| Compound | Space group | System | Method | Remark | Result | measured |
|---|---|---|---|---|---|---|
| tetragonal Al$_2$RhRu | P4/mmm | +2% uniaxial strain parallel to [110] | GGA-PBE | - | lowest optical phonon at the zone centre (negative if imaginary) 125.6 cm⁻¹ | - |
| monoclinic Au$_4$InSn | C2 | -0.8% isotropic strain within the (001) plane | GGA-PBEsol | - | density of states within about 0.2 eV of the Fermi level 0.301 states/eV per atom; energy relative to the unstrained cell 1.056 meV/atom; mean in-plane stress, positive in tension -1.212 GPa | - |
| rhombohedral Al$_2$BaO$_6$Sn | R32 | - | vdW-DF | - | hole mass (harmonic mean over directions) 1.109 m_e | - |
| trigonal Mg$_4$S$_9$Ta$_2$ | P$\bar{3}$c1 | - | TPSS | - | theoretical smallest direct gap 1.157 eV | - |
| La3FeWO9 | P63 | - | PBE+U | - | largest spin moment on one atom 4.240 μB | - |
| bismuth sulfide (Bi$_2$S$_3$) | - | two-dimensional structure, uniaxial Δa/a$_0$ = +3%, with a the shortest lattice vector | GGA-PBE | - | electron effective mass 0.15 m_e | - |
| Pt2Ge | Pnma | - | GGA-PBEsol | - | volume 15.3 Å³/atom | - |
| tetragonal Br$_{10}$K$_3$ORe$_2$ | I4/mmm | - | MACE-MPA-0 (machine-learned potential) | - | bulk modulus 14 GPa | - |
| cubic strontium titanate | Pm$\bar{3}$m | (001)-plane biaxial strain: +1.5%, cell clamped out of plane | GGA-PBEsol | - | lowest optical phonon at the zone centre (negative if imaginary) -162.8 cm⁻¹; mean electronic relative permittivity 6.415; long-wavelength refractive index (mean over directions) 2.533; birefringence (extraordinary less ordinary index) 0.017 | unstrained SrTiO3 (Pm-3m): electronic permittivity = 6.1 (from refractive index squared), refractive index = 2.49; unstrained SrTiO3 (phase not stated): size of the birefringence = 0.0024 (single crystal, fully 18O-substituted, approximate low-temperature maximum, under 1.40 kV/cm along [110], rotating analyzer) |
| orthorhombic In$_3$Ni$_2$Pd | Cmmm | +1% isotropic strain within the (001) plane | GGA-PBEsol | - | volume 18.1 Å³/atom | - |
| monoclinic indium germanate | - | -0.5% uniaxial strain parallel to [001] | GGA-PBEsol | - | lattice constant a 6.668 Å; lattice constant b 8.888 Å; lattice constant c 4.936 Å; density 5.653 g/cm³; mean distance to the nearest neighbour 1.822 Å; shortest distance from Ge to its first shell of neighbours 1.733 Å | In2Ge2O7 (C2/m): a = 6.647, b = 8.773, c = 4.918 Å (300 K, X-ray diffraction, on the paper's own axes) |
| hexagonal magnesium germanium nitride (MgGeN$_2$) | P$\bar{6}$m2 | - | PET-OMat-S (machine-learned potential) | - | shear modulus (Hill average) 65.93 GPa; Young's modulus (Hill average) 170.8 GPa; elastic constant C11 185.7 GPa; elastic constant C12 137.1 GPa; elastic constant C13 74.30 GPa; elastic constant C33 316.3 GPa | - |
| cubic sodium yttrium bromide (Na$_3$YBr$_6$) | Fm$\bar{3}$m | - | MS2 | doubtful: it includes the strain energy of another functional's geometry | formation energy -1.72 eV/atom | - |
| trigonal MoSSeTe$_2$W | P3m1 | +1.6% uniaxial strain parallel to [11$\bar{2}$0] | HSE06 | - | theoretical smallest direct gap 1.237 eV | - |
| HfWO5 | Pmn21 | - | GGA-PBE | - | theoretical smallest direct gap 0.813 eV | - |
| monoclinic Au$_3$Cd$_2$ | C2/m | +1% [010] uniaxial strain, lateral dimensions fixed | GGA-PBEsol | - | mean distance to the nearest neighbour 2.882 Å; shortest distance from Cd to its first shell of neighbours 2.878 Å; longest distance from Cd to its first shell of neighbours 3.039 Å | - |